MgSc5Se6 (space group C2/m), (010) surface, 11.5 Å film
functional: r²SCAN
mean nearest-neighbour (NN) spacing: 2.644 angstrom
separation of the film's two opposite outermost atomic planes: 9.937 angstrom
shortest interatomic distance: 2.591 angstrom

Y2ScAlN4 (space group C2/m), (010) surface, 8.1 Å film
functional: HSEsol
EA: 2.02 eV

Rb2LiVBr6 (space group P-3m1, No. 164), neutral point defect Vac_Rb, periodic cell with 30 atoms
functional: r²SCAN
remark: doubtful: the cells may be in different spin or electronic states, so their differences needn't come from the stated change
density of electronic states g(E) within roughly 0.4 eV on either side of the Fermi level: 0.246 states/eV per atom

Pb7Se6Te (100) (space group C2/m, No. 12), 13.6 Å thick layer
functional: LDA
EA: 3.88 eV

TiCl2 (space group Fmm2, No. 42), nanosheet, 1-layer
functional: r2SCAN+D3(BJ)
ionization potential: 4.35 eV

RbAmO2F2 (11-20) (space group R-3m, No. 166), 6.3 Å thick layer
functional: GGA-PBEsol
surface energy γ: 0.41 J m-2

CsAuI4O12 (space group C2), N substituting for O (site 3 of 6), 8.33% N
functional: r2SCAN+D3(BJ)
remark: doubtful: it relaxed to a cell whose proportions differ from the given one's by over 8%
calculated largest gap near EF: 1.577 eV
calculated ε(lowest unoccupied) − ε(highest occupied): 1.577 eV
expt.: undoped CsAuI4O12 (C2): band gap = 2.6 eV

Mo5S3Se7 (space group Cm, No. 8), nanosheet, 2 ML
functional: MS0
remark: doubtful
EA: 4.19 eV

ZrSn2Se6 (space group P-3m1), neutral Se interstitial, 36-atom cell, from the pure elements
functional: rev-vdW-DF2
remark: doubtful: it includes the strain energy of another functional's geometry
E_f: 1.49 eV

TaCo3 (space group I4/mmm, No. 139)
functional: HSE
density of electronic states g(E) within roughly 0.4 eV on either side of the Fermi level: 0.350 states/eV per atom
spin polarization near the Fermi level: -31.79 %
largest local magnetic moment (spin contribution): 1.738 μB

Cu2MnSiS4 (space group I-42m)
functional: BEEF-vdW
electron band mass: 2.17 m₀

RbUCuS3 (space group Cmcm, No. 63)
functional: HSE12s
largest local magnetic moment (spin contribution): 1.874 μB